Experiment gives CaSO4 (Cmcm) a volume of 12.73 Å³/atom (diffraction). With MACE-MPA-0+D3(BJ) (machine-learned potential), we obtain for cubic CaSO4 in F-43m a volume of 25.4 Å³/atom. Calculations on tetragonal Pb2RuSnO6 in I4/m with MACE-MPA-0 (machine-learned potential) yield a volume of 13.3 Å³/atom.